Simulation summary

HISS gives AuPt2Zn in I-4m2, no. 119 a calculated band gap Eg of 0.0 eV. r2SCAN0 predicts that Ga4PAs2Sb in P-4m2, no. 115 has a calculated band gap Eg of 2.0 eV. optB88-vdW gives Pt4Si3Ge in Pm, no. 6 a calculated band gap Eg of 0.0 eV. HSE06 predicts that TaNbCuNi in P4mm, no. 99 has a calculated band gap Eg of 0.0 eV. PBEsol+DMFT gives VTiSiC3 in P3m1 a calculated band gap Eg of 0.0 eV. DD-r2SCANH+SOC gives Sr2InNbO6 in Fm-3m, no. 225 a calculated band gap Eg of 6.2 eV. HSE06 gives InGa3N4 in Cm, no. 8 a calculated band gap Eg of 2.2 eV. In the lab, In0.25Ga0.75N (alloy, wurtzite, P63mc) shows a band gap of 2.71 eV (film, spectroscopic ellipsometry). BEEF-vdW predicts that BaAu3Ga2 in P6/mmm, no. 191 has a calculated band gap Eg of 0.0 eV. DSH predicts that zinc-blende magnesium telluride (+2.4% uniaxial deformation along [001], cell otherwise fixed) has a calculated band gap Eg of 3.6 eV. Measurements on unstrained MgTe (F-43m) find a band gap of 3.6 eV. rSCAN gives In2Ga2PAs3 in R3m a calculated band gap Eg of 0.2 eV. PBEsol predicts that ZrAl3-type Pd3In in I4/mmm, no. 139 (+2% uniaxial deformation along [001], cell otherwise fixed) has a calculated band gap Eg of 0.0 eV. r2SCAN+rVV10 predicts that In4AlPAs4 in Imm2, no. 44 has a calculated band gap Eg of 0.6 eV. sX-LDA gives Ba4CaTe5 in R-3m a calculated band gap Eg of 1.9 eV. PBEsol gives InGaS2 in P2_1/m, no. 11 (ε_biax = +1.6% in the (010) plane) a calculated band gap Eg of 0.7 eV. HISS gives HfMoSe4 in C2/m a calculated band gap Eg of 0.0 eV. r2SCAN gives SiSe2 in I-42d (on the lattice of SiS2) a calculated band gap Eg of 2.1 eV. In experiments on unstrained SiSe2 (phase not stated), the band gap is 2.4 eV. vdW-DF-C09 predicts that Cu2STe in R3m has a calculated band gap Eg of 0.0 eV. r2SCAN predicts that zinc silicon nitride in I-42d, no. 122 (ε_biax = -1% in the (001) plane) has a calculated band gap Eg of 3.9 eV. r2SCAN predicts that In2GaAl2P3Sb2 in Cm, no. 8 has a calculated band gap Eg of 0.7 eV. CAM-B3LYP gives CsInS2 in I4/mcm a calculated band gap Eg of 5.9 eV. HSE06 predicts that Li2Zn in Cmcm, no. 63 has a calculated band gap Eg of 0.0 eV. AM05 predicts that InB3P2Sb2 in C2 (remark: doubtful: the gap is so narrow that the bands may be crossed or inverted) has a calculated band gap Eg of 0.1 eV. HSE03+SOC gives CaYRh2 in P4/mmm a calculated band gap Eg of 0.0 eV. WC gives CsKS in R-3m, no. 166 a calculated band gap Eg of 2.1 eV. HSE06 predicts that In2BiAs in I-42d, no. 122 has a calculated band gap Eg of 0.0 eV. HSE06 predicts that Sc4Se3O4 in Amm2, no. 38 (remark: doubtful: the k-mesh, or the interpolation on it, may be too coarse) has a calculated band gap Eg of 0.7 eV. non-SCC DFTB (tight binding) predicts that c-boron nitride (+3.6% uniaxial deformation along [111], cell otherwise fixed) has a calculated band gap Eg of 7.3 eV. Experimentally, unstrained BN (cubic, F-43m) has a band gap of 6.4 eV. PBEsol+U gives EuSi2 in P6/mmm (remark: not the ground state) a calculated band gap Eg of 0.0 eV. optB88-vdW predicts that LaCo4Al3 in R-3m, no. 166 (same cell size and shape as LaPt4Al3) has a calculated band gap Eg of 0.0 eV. HSE06 predicts that InGa2AlSb2As2 in Cm, no. 8 has a calculated band gap Eg of 0.8 eV. optB86b-vdW gives SrCaZn4Bi4 in C2/m, no. 12 a calculated band gap Eg of 0.0 eV. HSE06 predicts that V3Ru in Pm-3n, no. 223 has a calculated band gap Eg of 0.0 eV.